Computed values

Calculations on hematite (iron(III) oxide) (+4.5% biaxial strain in the (0001) plane, other dimensions held) with r2SCAN meta-GGA yield a strain energy per atom of 58.73 meV per atom and an average in-plane stress (tensile positive) of 19.26 GPa.
Calculations on RuSe2 (Pa-3) with DFT-LDA yield a shear modulus (VRH average) of 101.0 GPa, a polycrystalline Young's modulus (Hill) of 250.2 GPa, a second-order elastic constant C$_{11}$ of 338.6 GPa, a second-order elastic constant C$_{12}$ of 69.60 GPa, a second-order elastic constant C$_{44}$ of 83.32 GPa and a Poisson's ratio (Voigt–Reuss–Hill average) of 0.238.
With PET-MAD-S 1.6 (machine-learned potential), we obtain for MgNbMo2 (P2/m) a softest optical mode frequency at q = 0 (negative if unstable) of 135.2 cm-1.
With MACE-MPA-0 (machine-learned potential), we obtain for Sr$_{2}$CuTl$_{2}$O$_{6}$ (Cmce) (-2.4% uniaxial strain along [010], other dimensions held) a strain energy per atom of 3.530 meV per atom and a uniaxial normal stress (compression negative) of -3.235 GPa.
Calculations on an ultrathin sheet of ordered As$_{2}$S$_{1.5}$Se$_{1.5}$ (+2% biaxial strain in its plane) with PET-OMat-S (machine-learned potential) yield a strain energy per atom of 3.444 meV per atom and an avg. in-plane σ$_{2D}$ (tension > 0) of 0.731 N/m.
Calculations on LuBiAl2O6 (R3) with mBJ yield a direction-averaged hole mass m$_{h}$ (harmonic mean) of 1.727 m_0.
Calculations on Hf$_{2}$ZrSe$_{6}$ (P-3m1) (+0.8% biaxial strain in the (0001) plane) with PBE+D3(BJ) yield a lattice strain Δd/d$_{0}$ of the (0001) planes of -0.312 %.
With vdW-DF-C09, we obtain for AgO$_{4}$I (I-42m) (+1% biaxial strain in the (001) plane) a strain energy per atom of 0.855 meV per atom and an average in-plane stress (tensile positive) of 0.905 GPa.
With GGA-PBEsol, we obtain for KNaTa2O6 (P4/mmm) a shear modulus (VRH average) of 120.2 GPa, a polycrystalline Young's modulus (Hill) of 301.6 GPa, a second-order elastic constant C$_{11}$ of 461.0 GPa, a second-order elastic constant C$_{12}$ of 77.92 GPa and a second-order elastic constant C$_{13}$ of 75.12 GPa.
Calculations on RuMoN$_{2}$ (R-3m) with SevenNet-0 (machine-learned potential) yield a ΔE$_{f}$ of 0.3 eV atom⁻¹.
With GGA-PBE, we obtain for InGaAs2 (Pmmn) (remark: doubtful: it includes the strain energy of another functional's geometry) a ΔE$_{f}$ of 0.0 eV atom⁻¹.
With DFT-LDA, we obtain for Pd$_{6}$Ge$_{2}$Si (P-62m) (+1.2% biaxial strain in the (0001) plane) a density of states N(E) averaged over approximately E$_{F}$ ± 0.2 eV of 0.260 states/eV per atom.
With B3LYP, we obtain for magnesium oxide (F-43m) a calculated E$_{g}$^dir of 5.649 eV. When MgO (Fm-3m) is measured, the band gap is 7.8 eV (direct).
Calculations on cubic pyrochlore scandium pyrogermanate (+1.6% biaxial strain in the (111) plane, other dimensions held) with GGA-PBEsol yield a strain energy per atom of 7.810 meV per atom and an average in-plane stress (tensile positive) of 7.790 GPa.
Calculations on MnGa4 (Im-3m) (+1.2% biaxial strain in the (001) plane) with GGA-PBEsol yield a max. atomic spin moment m$_{s}$ of 1.072 Bohr magnetons and an average in-plane stress (tensile positive) of 2.355 GPa. Experiment gives unstrained MnGa4 (cubic PtHg4 type, Im-3m) an ordered moment of 0.8 μB (for Mn, 1.5 K, neutron powder diffraction).
With GGA-PBEsol, we obtain for Ti$_{2}$SnO$_{6}$ (C222) (on the lattice of SnGe2O6) a softest optical mode frequency at q = 0 (negative if unstable) of -152.8 cm-1.